Q: What does PET-OMat-S (machine-learned potential) give for PtAl (Pm3̄m) (lattice parameters set to NiAl values)?
A: The shear modulus (Hill average) is 56.97 GPa, the Young's modulus (Hill average) is 163.9 GPa, the elastic constant C11 is 445.2 GPa, the elastic constant C12 is 439.6 GPa, the elastic constant C44 is 176.7 GPa and the Poisson's ratio (Hill average) is 0.438.

Task: estimate the PET-MAD-S 1.6 (machine-learned potential) result for ScInN₂ (R3̄m).
Answer: shear modulus (Hill average) 114.2 GPa, Young's modulus (Hill average) 286.4 GPa, elastic constant C11 384.5 GPa, elastic constant C12 109.3 GPa, elastic constant C13 94.78 GPa and elastic constant C33 375.3 GPa

Q: What does GGA-PBE give for silver(I) sulfide (Cmcm)?
A: The shear modulus (Hill average) is 8.32 GPa, the Young's modulus (Hill average) is 22.45 GPa, the Poisson's ratio (Hill average) is 0.350, the longitudinal speed of sound in a polycrystal is 2.433 km/s and the transverse speed of sound in a polycrystal is 1.169 km/s.

Task: estimate the GGA-PBE result for InAlAsSb (Pmm2) (lattice parameters set to GaAlAsSb values).
Answer: shear modulus (Hill average) 26.35 GPa and Young's modulus (Hill average) 70.85 GPa

Q: What does PET-OMat-S (machine-learned potential) give for nickel sulphide (Fm3̄m)?
A: The shear modulus (Hill average) is 41.42 GPa, the Young's modulus (Hill average) is 111.4 GPa, the elastic constant C11 is 234.5 GPa, the elastic constant C12 is 61.74 GPa, the elastic constant C44 is 24.08 GPa and the Poisson's ratio (Hill average) is 0.344.

Task: estimate the r²SCAN+D3(BJ) result for GaAlP₂ (P4̄m2).
Answer: shear modulus (Hill average) 53.76 GPa, Young's modulus (Hill average) 135.2 GPa, elastic constant C11 175.1 GPa, elastic constant C12 35.98 GPa and elastic constant C13 68.31 GPa

Task: estimate the bond-order (force field) result for wurtzite CdTe (P63mc) (started as wurtzite).
Answer: shear modulus (Hill average) 15.79 GPa, Young's modulus (Hill average) 41.47 GPa, elastic constant C11 59.37 GPa, elastic constant C12 27.84 GPa, elastic constant C13 23.80 GPa and elastic constant C33 63.43 GPa
Experimentally, CdTe (F-43m) has a shear modulus of 13.9 GPa (polycrystal). Experimentally, CdTe (zincblende, F-43m) has a Young's modulus of 37 GPa.

Task: estimate the MACE-MPA-0 (machine-learned potential) result for Al3P2As (I-4m2).
Answer: shear modulus (Hill average) 42.05 GPa, Young's modulus (Hill average) 109.7 GPa, elastic constant C11 159.2 GPa, elastic constant C12 44.90 GPa, elastic constant C13 76.20 GPa and elastic constant C33 127.4 GPa

Task: estimate the GGA-PBE result for SrNbAsO6 (P312).
Answer: shear modulus (Hill average) 43.05 GPa, Young's modulus (Hill average) 112.6 GPa, elastic constant C11 219.7 GPa, elastic constant C12 113.5 GPa and elastic constant C13 48.72 GPa

Task: estimate the MACE-MPA-0 (machine-learned potential) result for HfSnSi2O8 (Pmmm).
Answer: shear modulus (Hill average) 110.7 GPa, Young's modulus (Hill average) 281.8 GPa, Poisson's ratio (Hill average) 0.273, longitudinal speed of sound in a polycrystal 7.472 km/s, transverse speed of sound in a polycrystal 4.175 km/s and elastic Debye temperature 632.2 K

Task: estimate the PET-OMat-S (machine-learned potential) result for Ti₃PtSi₄ (Pm).
Answer: shear modulus (Hill average) 53.84 GPa, Young's modulus (Hill average) 143.1 GPa, Poisson's ratio (Hill average) 0.329, longitudinal speed of sound in a polycrystal 5.817 km/s, transverse speed of sound in a polycrystal 2.934 km/s and elastic Debye temperature 397.4 K

Q: What does Stillinger-Weber (force field) give for Zn4SSe2Te (Aem2)?
A: The shear modulus (Hill average) is 33.44 GPa, the Young's modulus (Hill average) is 87.50 GPa, the highest zone-centre vibration of the computed cell is 426.1 cm⁻¹ and the energy relative to the I-4 order is 0.823 meV/atom.

Task: estimate the GGA-PBE result for cubic caesium lead chloride (Pm3̄m).
Answer: shear modulus (Hill average) 9.43 GPa, Young's modulus (Hill average) 24.78 GPa, elastic constant C11 50.13 GPa, elastic constant C12 8.24 GPa and elastic constant C44 5.16 GPa
In experiments on it, the shear modulus is 5.67 GPa (cubic perovskite, single crystal, 323 K, isotropic Hill average from single-crystal elastic constants, ultrasonic pulse) and the C44 is 5.04 GPa (by ultrasound).

Q: What does MACE-MPA-0 (machine-learned potential) give for rock-salt zirconium(IV) carbide?
A: The shear modulus (Hill average) is 187.9 GPa, the Young's modulus (Hill average) is 459.7 GPa, the elastic constant C11 is 528.4 GPa, the elastic constant C12 is 151.7 GPa and the elastic constant C44 is 187.5 GPa.
When ZrC (Fm-3m) is measured, the shear modulus is 170 GPa (cubic, polycrystal, 293 K), the Young's modulus is 414 GPa (cubic), the C11 is 472 GPa (single crystal, 298 K, carbon-deficient, ZrC0.89 to ZrC0.94), the C12 is 98.7 GPa (rock salt, single crystal) and the C44 is 159.3 GPa (cubic, single crystal, 298 K).

Q: What does GGA-PBEsol give for trigonal elemental selenium?
A: The shear modulus (Hill average) is 20.06 GPa, the Young's modulus (Hill average) is 49.01 GPa, the elastic constant C11 is 37.57 GPa, the elastic constant C12 is 10.42 GPa and the elastic constant C13 is 28.60 GPa.
Experimentally, it has a shear modulus of 6.6 GPa (trigonal gray, polycrystal), a Young's modulus of 24 GPa, a C11 of 18.7 GPa (hexagonal, single crystal, 300 K), a C12 of 7.1 GPa (hexagonal, single crystal, 300 K) and a C13 of 20.2 GPa (single crystal).

Q: What does PET-MAD-S 1.6 (machine-learned potential) give for YScInN3 (P3m1)?
A: The shear modulus (Hill average) is 106.0 GPa, the Young's modulus (Hill average) is 264.1 GPa, the elastic constant C11 is 339.5 GPa, the elastic constant C12 is 98.84 GPa, the elastic constant C13 is 83.04 GPa and the elastic constant C33 is 351.9 GPa.

Task: estimate the PET-MAD-S 1.6 (machine-learned potential) result for K₄Cl₃Br (R3̄m).
Answer: shear modulus (Hill average) 10.94 GPa, Young's modulus (Hill average) 27.27 GPa, elastic constant C11 31.76 GPa, elastic constant C12 8.86 GPa, elastic constant C13 13.00 GPa and elastic constant C33 27.64 GPa

Q: What does PET-MAD-S 1.6 (machine-learned potential) give for Ag₂FI (R3̄m) (remark: doubtful: it relaxed to a cell whose proportions differ from the given one's by over 8%)?
A: The shear modulus (Hill average) is 9.63 GPa, the Young's modulus (Hill average) is 27.15 GPa, the elastic constant C11 is 76.99 GPa, the elastic constant C12 is 57.87 GPa, the elastic constant C13 is 44.29 GPa and the elastic constant C33 is 45.09 GPa.

Task: estimate the MACE-MPA-0 (machine-learned potential) result for ZrNb₅CN₅ (P4mm).
Answer: shear modulus (Hill average) 87.76 GPa, Young's modulus (Hill average) 239.3 GPa, elastic constant C11 456.6 GPa, elastic constant C12 313.3 GPa, elastic constant C13 175.6 GPa and elastic constant C33 417.4 GPa

Task: estimate the PET-OMat-S (machine-learned potential) result for Ti₂MoPt (Fm3̄m).
Answer: shear modulus (Hill average) 81.59 GPa, Young's modulus (Hill average) 213.8 GPa, elastic constant C11 323.3 GPa, elastic constant C12 119.4 GPa, elastic constant C44 70.26 GPa and Poisson's ratio (Hill average) 0.310

Q: What does PET-MAD-S 1.6 (machine-learned potential) give for In₄PAs₃ (Amm2)?
A: The shear modulus (Hill average) is 24.99 GPa, the Young's modulus (Hill average) is 65.53 GPa, the Poisson's ratio (Hill average) is 0.311, the Vickers hardness (empirical estimate) is 3.774 GPa, the longitudinal speed of sound in a polycrystal is 4.125 km/s and the transverse speed of sound in a polycrystal is 2.160 km/s.

Q: What does PET-OMat-S (machine-learned potential) give for Rb₄Au₆S₅ (P31m)?
A: The shear modulus (Hill average) is 3.32 GPa, the Young's modulus (Hill average) is 8.94 GPa, the elastic constant C11 is 14.82 GPa, the elastic constant C12 is 9.43 GPa, the elastic constant C13 is 6.95 GPa and the elastic constant C33 is 12.11 GPa.

Task: estimate the PET-OMat-S (machine-learned potential) result for Pt₂CoVSi₄ (Pm).
Answer: shear modulus (Hill average) 64.78 GPa, Young's modulus (Hill average) 171.9 GPa, Poisson's ratio (Hill average) 0.327, longitudinal speed of sound in a polycrystal 5.306 km/s, transverse speed of sound in a polycrystal 2.688 km/s and elastic Debye temperature 370.6 K

Task: estimate the GGA-PBEsol result for BaAgBi (P6₃/mmc).
Answer: shear modulus (Hill average) 24.80 GPa, Young's modulus (Hill average) 61.55 GPa, elastic constant C11 94.10 GPa, elastic constant C12 35.81 GPa, elastic constant C13 20.96 GPa and elastic constant C33 44.05 GPa

Q: What does MACE-MPA-0 (machine-learned potential) give for BaPbSO6 (F-43m)?
A: The shear modulus (Hill average) is 14.19 GPa, the Young's modulus (Hill average) is 37.07 GPa, the elastic constant C11 is 80.03 GPa, the elastic constant C12 is 7.73 GPa, the elastic constant C44 is 6.68 GPa and the Poisson's ratio (Hill average) is 0.306.

Q: What does PET-OMat-S (machine-learned potential) give for InGa4As5 (R3m)?
A: The shear modulus (Hill average) is 33.05 GPa, the Young's modulus (Hill average) is 82.80 GPa, the elastic constant C11 is 103.9 GPa, the elastic constant C12 is 32.99 GPa, the elastic constant C13 is 27.99 GPa and the elastic constant C33 is 116.2 GPa.

Task: estimate the MACE-MPA-0 (machine-learned potential) result for Ta8C5 (R-3m).
Answer: shear modulus (Hill average) 105.0 GPa, Young's modulus (Hill average) 279.4 GPa, elastic constant C11 472.0 GPa, elastic constant C12 188.5 GPa, elastic constant C13 185.0 GPa and elastic constant C33 417.5 GPa

Task: estimate the GGA-PBEsol result for InAlP₂ (P3m1).
Answer: shear modulus (Hill average) 36.97 GPa, Young's modulus (Hill average) 95.36 GPa, elastic constant C11 128.4 GPa, elastic constant C12 54.02 GPa and elastic constant C13 40.72 GPa

Q: What does PET-OMAD-S (machine-learned potential) give for Li₂AgAl (F4̄3m) (lattice parameters set to Li₂AgIn values)?
A: The shear modulus (Hill average) is 19.87 GPa, the Young's modulus (Hill average) is 49.13 GPa, the elastic constant C11 is 42.42 GPa, the elastic constant C12 is 25.43 GPa, the elastic constant C44 is 34.67 GPa and the Poisson's ratio (Hill average) is 0.237.

Task: estimate the SevenNet-l3i5 (machine-learned potential) result for NaLaIrO₄ (I4mm).
Answer: shear modulus (Hill average) 41.23 GPa, Young's modulus (Hill average) 111.7 GPa, elastic constant C11 241.1 GPa, elastic constant C12 57.47 GPa, elastic constant C13 82.09 GPa and elastic constant C33 228.7 GPa

Task: estimate the GGA-PBEsol result for AlF3 (Pm-3m).
Answer: shear modulus (Hill average) 79.50 GPa, Young's modulus (Hill average) 198.4 GPa, elastic constant C11 314.5 GPa, elastic constant C12 39.46 GPa and elastic constant C44 54.16 GPa

Task: estimate the r²SCAN result for Cd₄STe₃ (Pmm2).
Answer: shear modulus (Hill average) 14.88 GPa, Young's modulus (Hill average) 40.16 GPa, Poisson's ratio (Hill average) 0.349, longitudinal speed of sound in a polycrystal 3.410 km/s and transverse speed of sound in a polycrystal 1.643 km/s